DFT results

formula; symmetry; case; functional; remark; result; experimental value
tetragonal Au6Cu; P4/mmm; -; DFT (r2SCAN); -; "phonon contribution to the basal-plane electrical resistivity at 300 K 6.275 μΩ·cm; c-axis ρe-ph at 300 K 6.258 μΩ·cm; electron-phonon mass enhancement parameter λ 0.191; average distance an electron travels between collisions at 300 K 26.21 nm"; -
alpha-tantalum; -; +1% [001] uniaxial strain; DFT (PBEsol); -; "phonon contribution to the basal-plane electrical resistivity at 300 K 12.61 μΩ·cm; c-axis ρe-ph at 300 K 12.97 μΩ·cm; electron-phonon mass enhancement parameter λ 0.954; average distance an electron travels between collisions at 300 K 3.615 nm"; "unstrained Ta (Im-3m): resistivity = 12.5 μΩ cm, electron–phonon coupling constant = 0.69 (empirical, from tunnelling, Tc and specific heat); unstrained Ta (bcc, Im-3m): resistivity = 12.45 μΩ cm (298 K)"
rhombohedral SrPtCuZn; R3m; -; DFT (r2SCAN); -; "phonon contribution to the basal-plane electrical resistivity at 300 K 9.600 μΩ·cm; c-axis ρe-ph at 300 K 49.82 μΩ·cm; electron-phonon mass enhancement parameter λ 0.291; average distance an electron travels between collisions at 300 K 12.86 nm"; -
trigonal Lu2N; P-3m1; -; DFT (PBEsol); -; "phonon contribution to the basal-plane electrical resistivity at 300 K 36.79 μΩ·cm; c-axis ρe-ph at 300 K 49.14 μΩ·cm; electron-phonon mass enhancement parameter λ 0.429; average distance an electron travels between collisions at 300 K 3.560 nm"; -
hexagonal titanium diboride; -; -; DFT (PBEsol); doubtful: two programs disagree under PBEsol; "phonon contribution to the basal-plane electrical resistivity at 300 K 5.953 μΩ·cm; c-axis ρe-ph at 300 K 7.495 μΩ·cm"; resistivity = 6.6 μΩ cm (single crystal, 298 K, four-point ac impedance), resistivity = 6.5 μΩ cm (single crystal, along c, 293 K)
LaPdGa2Al4; P4/mmm; -; DFT (r2SCAN); -; "phonon contribution to the basal-plane electrical resistivity at 300 K 13.79 μΩ·cm; c-axis ρe-ph at 300 K 23.54 μΩ·cm; electron-phonon mass enhancement parameter λ 0.247; average distance an electron travels between collisions at 300 K 16.64 nm"; -
tetragonal Ag2LaInSi; I4mm; -; DFT (r2SCAN); -; "phonon contribution to the basal-plane electrical resistivity at 300 K 22.29 μΩ·cm; c-axis ρe-ph at 300 K 15.73 μΩ·cm; electron-phonon mass enhancement parameter λ 0.358; average distance an electron travels between collisions at 300 K 9.626 nm"; -
alpha-Zr; P63/mmc; -; DFT (r2SCAN); -; "phonon contribution to the basal-plane electrical resistivity at 300 K 44.45 μΩ·cm; c-axis ρe-ph at 300 K 37.43 μΩ·cm; electron-phonon mass enhancement parameter λ 0.529; average distance an electron travels between collisions at 300 K 3.928 nm"; resistivity = 40 μΩ cm (hcp, 293 K), resistivity = 41 μΩ cm (293 K, soft), electron–phonon coupling constant = 0.41 (empirical value)